First-principles data

K3NaSe2O6 in P-3 by SevenNet-0 (machine-learned potential) => C11 31.61 GPa, C12 42.59 GPa, C13 12.32 GPa, C33 42.06 GPa, C44 3.38 GPa
lithium metagallate (LiGaO2) in P4/mmm by LDA => mean atomic volume 8.2 Å³/atom [expt.: LiGaO2 (Pna21): volume 10.75 Å³/atom (diffraction)]
Nb4C3Hf in P63/mmc, +3% biaxial strain in the (0001) plane by GGA-PBEsol => average DOS within approximately ±0.4 eV of the Fermi level 0.636 states/eV per atom, strain-induced change in total energy 33.33 meV per atom, mean in-plane stress (negative in compression) 13.18 GPa
Ba4CaO5 in I4/mmm, under biaxial strain of -1.6% in the (100) plane by GGA-PBE => lattice constant c 27.07 Å, density ρ 5.448 g/cm³, mean nearest-neighbour distance 2.552 Å, shortest Ba–neighbor distance in the first coordination shell 2.539 Å, longest Ba–neighbour distance in the first coordination sphere 3.001 Å, out-of-plane strain normal to (100) 1.147 %
LaYCO in R3m by MACE-MPA-0 (machine-learned potential) => frequency of the lowest Γ-point optical mode (negative values denote imaginary frequencies) 97.79 cm^-1
In3GaN4 in P3m1, under biaxial strain of +1% in the (0001) plane by GFN1-xTB (tight binding) => mean atomic volume 16.3 Å³/atom
InAl4 in I4/mmm by GGA-PBE => theoretical band gap E_g 0.00 eV
ScBiMn2O6 in R3 by SevenNet-l3i5 (machine-learned potential) (remark: without LO-TO splitting) => highest optical phonon frequency at Γ 502 cm^-1